Simulation summary

tetragonal Cu2Cd2N (P4/mmm, no. 123), at a pressure of 1.5 GPa by GGA-PBE => D(E) averaged from about 0.2 eV below to about 0.2 eV above E_F 0.358 states/eV per atom
Ni2Pt3PdSi3 (Amm2) by r²SCAN => D(E) averaged from about 0.2 eV below to about 0.2 eV above E_F 0.212 states/eV per atom
ScNbCS (R3m), -1.6% uniaxial strain along [0001] by r²SCAN => D(E) averaged from about 0.2 eV below to about 0.2 eV above E_F 0.270 states/eV per atom, average Fermi velocity 3.392 10⁵ m/s, strain energy 3.103 meV atom⁻¹, longitudinal stress in uniaxial tension (+) or compression (−) -4.021 GPa
trigonal FeNi3Si2 (P-3m1, no. 164) by WC => D(E) averaged from about 0.2 eV below to about 0.2 eV above E_F 0.581 states/eV per atom, spin polarization near the Fermi level -8.49 %, max. atomic spin moment m_s 0.985 μB
orthorhombic BiAlO3 (Pmm2, no. 25), at a pressure of 12 GPa by WC => D(E) averaged from about 0.2 eV below to about 0.2 eV above E_F 0.365 states/eV per atom
Heusler Ru2FeSn by LDA (VWN) => D(E) averaged from about 0.2 eV below to about 0.2 eV above E_F 0.783 states/eV per atom, average Fermi velocity 3.096 10⁵ m/s, spin polarization near the Fermi level 44.57 %, max. atomic spin moment m_s 3.003 μB; vs measured: ordered moment = 3.16 μB (for Fe, at 15 K, by neutron diffraction, on a powder)
Au2Cu (P-3m1), -0.75% biaxial strain in the (0001) plane by r2SCAN+D4 => D(E) averaged from about 0.2 eV below to about 0.2 eV above E_F 0.272 states/eV per atom, average Fermi velocity 12.17 10⁵ m/s
orthorhombic WNbO4 (Cmmm, no. 65) by GGA-PBEsol => D(E) averaged from about 0.2 eV below to about 0.2 eV above E_F 0.496 states/eV per atom